When unstrained BaHfN2 (P4/nmm) is measured, the smallest direct gap is 2.18 eV (298 K, diffuse reflectance). BaHfN₂ (barium hafnium nitride) (R3m, rhombohedral) (+2.4% biaxial strain parallel to (0001), zero out-of-plane strain) was studied in HSE06@PBE, where its theoretical direct band gap equals 3.271 eV.